First-principles data

* orthorhombic Bi1 Cu1 O4 in No. 65, +1% isotropic strain within the (001) plane: DFT (r2SCAN) density of states within about 0.2 eV of the Fermi energy 0.381 states/eV per atom, strain energy E<sub>s</sub> 1.791 meV/atom, mean biaxial stress (tension positive) 2.367 GPa
* rhombohedral silver gallium telluride in No. 160: HSE03 volume 31.6 Å^3/atom [experiment: AgGaTe2 (I-42d): volume 29.51 Å³/atom (diffraction)]
* tetragonal Ni1 Ru2 W1 in No. 123: r2SCAN+rVV10 E<sub>f</sub> -0.03 eV/atom
* tetragonal Hf1 Mo1 Rh1 Zr1 in No. 99: DFT (PBEsol) elastic stiffness c13 122.3 GPa, elastic stiffness c33 292.2 GPa, elastic stiffness c44 63.21 GPa, Drude ħω_p (rms average over x, y and z) 4.594 eV, ħω_p,ab 4.752 eV, c-axis Drude plasma frequency 4.261 eV